Calculated properties

Formula & Symmetry & Case & experiment & Functional & Remark & Result \\
\hline
cubic Hf3N4 & I-43d & - & bulk modulus 227 GPa (powder, compression measurements) & r²SCAN, Reuss's bound at 300 K & - & bulk modulus 196 GPa \\
pyrite-type OsS2 & Pa-3 & - & formation enthalpy -146.4 kJ/mol (298 K) & r²SCAN+D3 & - & formation energy -0.5 eV per atom \\
T′-neodymium copper oxide & - & - & - & BLYP & - & formation energy -2.7 eV per atom \\
delafossite palladium cobalt oxide & R-3m & - & - & PBE+U & - & isotropic shear modulus 89.7 GPa; isotropic Young's modulus 234 GPa; isotropic Poisson's ratio 0.307; elastic constant C11 308 GPa; elastic constant C12 112 GPa; elastic constant C13 124 GPa \\
LiV3O8 & P21/m & - & - & PBE+D3 & the highest polar mode's & TO phonon at Γ 1021 cm⁻¹ \\
Ba2CuTeO6 & C2/m & - & - & DFT (LDA) & the highest polar mode's & TO phonon at Γ 670 cm⁻¹ \\
alpha-antimony dioxide & - & - & volume 12.81 Å³/atom (diffraction) & B3LYP & - & volume 14 Å³ per atom \\
livingstonite (HgSb4S8) & - & - & - & r²SCAN+rVV10 & - & lattice constant a 21.714 Å; lattice constant b 3.926 Å; lattice constant c 30.305 Å; cell angle β 104.10 degrees \\
chalcopyrite ZnSiP2 & I-42d & - & formation enthalpy -123.9 kJ/mol & BLYP & - & formation energy -0.4 eV per atom \\
Heusler Co2FeGe & Fm-3m & - & a = 5.751 Å (polycrystal, XRD) & r²SCAN0 & - & lattice constant a 5.696 Å \\
h-holmium manganite & - & - & - & PBE+U & - & isotropic shear modulus 61.6 GPa; isotropic Young's modulus 162 GPa; isotropic Poisson's ratio 0.317; elastic constant C11 196 GPa; elastic constant C12 114 GPa; elastic constant C13 111 GPa \\
Li2PbGeS4 & I-42m & - & a = 6.522, c = 7.76 Å & SCAN & - & lattice constant a 6.505 Å; lattice constant c 7.877 Å \\
CdCl2 & R-3m & - & volume 24.94 Å³/atom (diffraction) & r²SCANh & - & volume 26 Å³ per atom \\
BaHgS2 & Pmc21 & - & - & PBE0 & - & theoretical band gap 2.6 eV \\
Mg4Nb2O9 & P-3c1 & - & formation enthalpy -3.057 eV/atom (powder, DSC heat of reaction of MgO with Nb2O5) & BLYP & - & formation energy -2.9 eV per atom \\
AgPd(IO3)3 & P-1 & - & - & vdW-DF-cx & - & lattice constant a 7.181 Å; lattice constant b 8.058 Å; lattice constant c 8.362 Å; cell angle α 63.70 degrees; cell angle β 76.55 degrees; cell angle γ 82.79 degrees \\
scheelite-type calcium molybdenum oxide & - & - & shear modulus 40 GPa, Young's modulus 103 GPa, Poisson's ratio 0.286 (tetragonal, single crystal, 298 K, Hill average of single-crystal constants, adiabatic, ultrasonic pulse), C11 145 GPa (tetragonal, single crystal, 298 K), C12 66.4 GPa (tetragonal, single crystal, 298 K), C13 44.8 GPa (single crystal, 293 K) & revTPSS & - & isotropic shear modulus 36.4 GPa; isotropic Young's modulus 94.5 GPa; isotropic Poisson's ratio 0.297; elastic constant C11 139 GPa; elastic constant C12 61.1 GPa; elastic constant C13 45.2 GPa \\
perovskite YTiO3 & Pnma & - & saturation moment per atom 0.166 μB (single crystal) & MS2 & - & magnetic moment 0.2 μB per atom \\
EuZnGeS4 & Fddd & - & EuZnGeS4 (orthorhombic, Fdd2): band gap 2.26 eV (single crystal) & HSEsol & - & theoretical least direct gap 1.00 eV \\
manganese tetraboride & P21/c & - & bulk modulus 254 GPa (monoclinic, Peierls-distorted, synchrotron powder X-ray diffraction in diamond anvil cell) & vdW-DF3-opt2 & - & bulk modulus 278 GPa \\
MgS & F-43m & on the r2SCAN structure & - & r²SCAN0 & - & theoretical least direct gap 5.60 eV \\
B2 ZrCo & Pm-3m & - & - & r²SCAN+D3 & - & magnetic moment 0.5 μB per atom \\
Cs2MgSn3Se8 & P212121 & - & band gap 1.92 eV (orthorhombic) & B3LYP & it relaxed far from the starting structure & theoretical least direct gap 2.73 eV \\
Ga4SnSe7 & Pc & - & - & r²SCAN+D4 & - & formation energy -0.7 eV per atom \\
AlB2-type scandium diboride & - & - & a = 3.148 Å (AlB2 type, X-ray powder diffraction) & PBE0 & - & lattice constant a 3.135 Å; lattice constant c 3.510 Å \\
MnP-type platinum monogermanide & - & - & volume 16.08 Å³/atom (diffraction) & vdW-DF-cx & - & volume 16 Å³ per atom \\
rutile GeO2 & P42/mnm & - & C33 599.4 GPa (rutile structure, 298 K), C44 161.5 GPa (rutile structure, 298 K), C66 258.4 GPa (rutile structure, 298 K) & RPBE & - & elastic constant C33 481 GPa; elastic constant C44 122 GPa; elastic constant C66 207 GPa \\
rutile NiF2 & P42/mnm & - & C33 220.8 GPa (300 K, ultrasonic pulse superposition), C44 46.5 GPa (300 K, ultrasonic pulse superposition), C66 99.4 GPa (300 K, ultrasonic pulse superposition) & DFT-PBEsol & - & elastic constant C33 215 GPa; elastic constant C44 41.2 GPa; elastic constant C66 98.2 GPa \\
InVO4 & Cmcm & - & a = 5.758, b = 8.53, c = 6.587 Å (powder X-ray diffraction, on the paper's own axes) & optB88-vdW & - & lattice constant a 5.794 Å; lattice constant b 8.542 Å; lattice constant c 6.675 Å \\
CdCl2-type nickelous iodide & - & - & - & revPBE & it relaxed far from the starting structure & magnetic moment 0.7 μB per atom \\
Cr3B4 & Immm & - & - & revPBE+D3 & - & spin moment of Cr 0.00 μB \\
YCu2 & Imma & - & - & DFT-PBE & - & elastic constant C33 120 GPa; elastic constant C44 15.2 GPa; elastic constant C66 16.0 GPa \\